Formula	Space group	Case	Method	Remark	Bulk modulus B<sub>0</sub> [GPa]	observed
rhombohedral B<sub>6</sub>Sb	No. 166	-	MACE-MPA-0 (machine-learned potential)	-	172	-
tetragonal In<sub>2</sub>PdNi<sub>3</sub>	No. 107	-	SevenNet-0 (machine-learned potential)	-	113	-
rhombohedral PbSiC<sub>2</sub>	No. 160	-	DFT (PBE)	-	133	-
cubic WRb<sub>2</sub>Cl<sub>6</sub>	No. 225	on the lattice of Cs2WCl6	DFT (PBE)	-	5	-
w-BN	P63mc	-	PBE+D3(BJ)	-	383	bulk modulus = 375 GPa (wurtzite)
rhombohedral GaMg<sub>4</sub>Sb	No. 166	-	PET-OMAD-S (machine-learned potential)	-	44	-
monoclinic Zr<sub>4</sub>N<sub>4</sub>SO	No. 8	-	SevenNet-0+D3(BJ) (machine-learned potential)	-	71	-
tetragonal ordered Ge<sub>0.75</sub>Si<sub>0.25</sub>	No. 115	-	r2SCAN meta-GGA	-	76	-
SnSi7C8	Pm	-	GFN1-xTB (tight binding)	-	198	-
orthorhombic Hf<sub>2</sub>PbBaO<sub>6</sub>	No. 25	-	SevenNet-l3i5 (machine-learned potential)	-	143	-
cubic Fe<sub>2</sub>Ni	No. 225	-	RPBE	-	138	Fe2Ni (alloy, Fm-3m): bulk modulus = 101.6 GPa (298 K, adiabatic)
Zn2HfSiO6	P21/c	-	SevenNet-0 (machine-learned potential)	-	220	-
rhombohedral SnPt<sub>2</sub>Co<sub>2</sub>Sb	No. 160	-	PET-OMat-S (machine-learned potential)	-	118	-
Na2NiF6	Fm-3m	-	DFT (PBE)	-	29	-
trigonal ordered Cd<sub>0.5</sub>Zn<sub>0.5</sub>O	No. 156	-	DFT (PBEsol)	-	117	-
trigonal ordered Mg<sub>0.25</sub>Cd<sub>0.25</sub>Zn<sub>0.5</sub>O	No. 156	-	SevenNet-0+D3(BJ) (machine-learned potential)	-	119	-
GaSb	P63/mmc	-	DFT (PBEsol)	doubtful: differences from other cells or methods may come from unequal k-meshes, smearings or other settings	63	GaSb (F-43m): bulk modulus = 56.5 GPa
monoclinic Bi<sub>2</sub>Zn<sub>3</sub>S<sub>2</sub>Cl<sub>8</sub>	No. 12	-	DFT-LDA	-	52	-
tetragonal Mo<sub>2</sub>NbVO<sub>10</sub>	No. 99	-	CHGNet 0.3.0 (machine-learned potential)	doubtful: it relaxed to a cell whose proportions differ from the given one's by over 8%	59	-
tetragonal ThSbSe	No. 129	on the lattice of ThSbTe	r2SCAN meta-GGA	-	48	-
rhombohedral ordered Sn<sub>0.25</sub>Si<sub>0.75</sub>	No. 160	on the lattice of GeSi3	GFN1-xTB (tight binding)	-	105	-
BaPt2	Fd-3m	-	DFT (PBE)	-	103	-
rhombohedral Ge<sub>2</sub>Si<sub>3</sub>C<sub>3</sub>Sn<sub>2</sub>	No. 160	-	MACE-MPA-0 (machine-learned potential)	-	75	-
trigonal ordered In<sub>0.25</sub>Ga<sub>0.625</sub>Al<sub>0.125</sub>P	No. 156	-	PET-OMAD-S (machine-learned potential)	-	74	-
trigonal ordered Mg<sub>0.5</sub>Zn<sub>1.5</sub>BeSe<sub>3</sub>	No. 157	-	PET-OMat-S+D3(BJ) (machine-learned potential)	-	65	-
trigonal NbTaCN	No. 156	-	PET-MAD-S 1.6 (machine-learned potential)	-	222	-
MgZr3	Pm-3m	-	EAM (force field)	-	107	-
PbAs2O6	P-31m	-	PET-OMat-S (machine-learned potential)	-	114	-
cubic Zn<sub>2</sub>RuLi	No. 225	-	DFT (PBEsol)	-	124	-
cubic Pt	No. 225	-	DFT (PBE)	-	252	bulk modulus = 280 GPa (polycrystal, annealed, commercial purity)
tetragonal AlB<sub>2</sub>P<sub>2</sub>As	No. 119	-	PET-OMAD-S (machine-learned potential)	-	121	-
w-AlN	-	-	MACE-MPA-0+D3(BJ) (machine-learned potential)	-	178	bulk modulus = 194 GPa (4-coordinated)